Computed values

Within G0W0+BSE, tetragonal Sr2OTe in P4/nmm is found to have a median energy of optical transitions of 5.713 eV. cubic IrAl7 in Fm-3m was studied in r2SCAN meta-GGA, where its mass density equals 5.289 g/cm^3, its avg. NN distance r_NN equals 2.765 Å, its lattice parameter a equals 7.822 Å and its average distance from the Al site to its 12 nearest neighbors equals 2.765 Å. Sc6HfZrO2 in Cm was studied in MS0, where its E_f equals -1.2 eV per atom. Within r2SCAN meta-GGA, orthorhombic YSc2Pb4 in Immm (remark: without LO-TO splitting) is found to have a maximum zone-center phonon frequency (no LO-TO splitting) of 216 cm-1. GaS in Fm-3m (on the lattice of GaSe) was studied in r²SCAN+D4, where its electronic density of states near the Fermi level (within about 0.2 eV) equals 0.465 states/eV per atom and its ⟨v_F⟩ equals 7.830 10⁵ m/s. Within HISS, monoclinic Hf4Zn2Ga5 in P2/m is found to have an electronic density of states near the Fermi level (within about 0.4 eV) of 0.281 states/eV per atom. Mn2Co2Pd2GaAl in P-4m2 was studied in r2SCAN meta-GGA, where its average volume per atom equals 13 Å³ per atom. trigonal NiPd3InBi in P3m1 was studied in PET-OMat-S (machine-learned potential), where its C11 equals 146.1 GPa, its C12 equals 123.1 GPa, its C13 equals 81.42 GPa, its C33 equals 176.2 GPa and its C44 equals 9.45 GPa. Within GGA-PBEsol, monoclinic Hg4SSe2Te in P2/m (remark: doubtful) is found to have an electronic density of states near the Fermi level (within about 0.2 eV) of 0.501 states/eV per atom. tetragonal YScRh2Te2 in P-4m2 was studied in SCAN0, where its calculated band gap E_g equals 1.7 eV. orthorhombic Pt2NiAl3 in Ibam was studied in LAK, where its electronic density of states near the Fermi level (within about 0.4 eV) equals 0.505 states/eV per atom and its ΔE relative to the P-4m2 configuration equals 9.331 meV atom⁻¹. Within PBE0-1/3, α-lead monoxide (-1% uniaxial strain along [110]) is found to have a calculated minimum direct band gap of 4.439 eV. Measurements on unstrained PbO (P4/nmm) find a smallest direct gap of 2.84 eV (300 K, optical absorption). Within MACE-MPA-0 (machine-learned potential), tetragonal VW5Sn2 in P-4m2 (remark: without LO-TO splitting) is found to have a maximum zone-center phonon frequency (no LO-TO splitting) of 206 cm-1. Within GGA-PBEsol, tetragonal BaLaFeRuO6 in I-4 (remark: doubtful: a missing or small moment may come from starting with too little spin, or none) is found to have an electronic density of states near the Fermi level (within about 0.2 eV) of 0.797 states/eV per atom, a spin polarization ratio near the Fermi energy of 23.20 % and a largest local spin magnetic moment μ_spin of 3.471 μ_B. tetragonal Sc3Cu2Zn in P4/mmm was studied in DFT-LDA, where its E_f equals -0.3 eV per atom. Within r2SCAN meta-GGA, monoclinic PbCuF4 in C2/m is found to have a hole conductivity effective mass (directional harmonic mean) of 1.728 m₀, an arithmetic mean of the Voigt and Reuss shear moduli of 21.27 GPa, an E_VRH of 56.04 GPa, a largest local spin magnetic moment μ_spin of 0.740 μ_B, a Poisson's ratio (Voigt–Reuss–Hill average) of 0.318 and an aggregate compressional wave velocity V_P of 3.549 km s⁻¹.